Calculated properties

compound, symmetry, system, theory, remark, top optical phonon [cm⁻¹], measured
BaSrNCl, R3m, -, GGA-PBEsol, without LO-TO splitting, 378, -
CoNiTe₂, P3̄m1, under uniaxial strain of -2% in the [0001] direction, SevenNet-l3i5 (machine-learned potential), without LO-TO splitting, 228, -
CsKCl₂, R3̄m, -, GGA-PBEsol, without LO-TO splitting, 142, -
HfCd₂, Fd3̄m, -, PET-OMat-S (machine-learned potential), without LO-TO splitting, 245, -
Li₂CdGe, Fm3̄m, -, GGA-PBEsol, without LO-TO splitting, 333, -
Ga₃AlN₄, P3m1, -, GGA-PBE, without LO-TO splitting, 740, -
Mg₃Zr₂O₇, I4/mmm, -, MACE-MPA-0 (machine-learned potential), without LO-TO splitting, 842, -
CuSr₂CBr, P4/mmm, -, PET-OMAD-S (machine-learned potential), without LO-TO splitting, 678, -
fluorite-type cobalt disilicide, Fm3̄m, under uniaxial strain of +1% in the [111] direction, GFN1-xTB (tight binding), without LO-TO splitting, 335, -
Fe₂CoNi, R3m, -, EAM (force field), without LO-TO splitting, 293, -
magnesium tungstate, I4₁/amd, -, GGA-PBE, without LO-TO splitting, 961, "MgWO4 (wolframite, P2/c): highest zone-centre phonon 916.8 cm⁻¹ (highest Raman-active mode (Ag); infrared modes not listed, Raman spectroscopy)"
SiGe, P-6m2, -0.5% biaxial strain in the (10-10) plane, GGA-PBE, without LO-TO splitting, 459, "Si0.5Ge0.5 (diamond-type random alloy, Fd-3m): highest zone-centre phonon 490 cm⁻¹ (film, 300 K, Raman scattering)"
TaWC2, P4/mmm, +1.2% biaxial strain in the (001) plane, SevenNet-l3i5 (machine-learned potential), without LO-TO splitting, 417, -
In₂B₃NAs₄, R3m, -, PET-OMAD-S (machine-learned potential), without LO-TO splitting, 947, -
Ag₃NbS₄, P4̄3m, -, GGA-PBE, without LO-TO splitting, 378, -
MoSTe, R3m, ε_biax = +1.2% in the (0001) plane, PBE+D3(BJ), without LO-TO splitting, 405, -
Pt3Ni3Al2, Pmmm, -, EAM (force field), without LO-TO splitting, 307, -
rock salt yttrium nitride, Fm3̄m, -, r²SCAN, without LO-TO splitting, 206, -
Mg₃ZnO₄, Imm2, under uniaxial strain of +1% in the [100] direction, GGA-PBE, without LO-TO splitting, 538, -
spinel cadmium indate, Fd3̄m, -, GGA-PBE, without LO-TO splitting, 563, -
rock-salt SrO, Fm-3m, -, GGA-PBE, without LO-TO splitting, 193, highest zone-centre phonon 227 cm⁻¹ (infrared dielectric response)
SrLa3As3S, P-6m2, -, GGA-PBEsol, without LO-TO splitting, 261, -
tetragonal BaTiO3, P4mm, -, r2SCAN+D3(BJ), without LO-TO splitting, 541, "highest zone-centre phonon 515 cm⁻¹ (single crystal, Raman)"
MgSiO3, C2/m, -, MACE-MPA-0 (machine-learned potential), without LO-TO splitting, 995, "MgSiO3 (R-3): highest zone-centre phonon 802 cm⁻¹ (powder, 293 K, Raman spectroscopy)"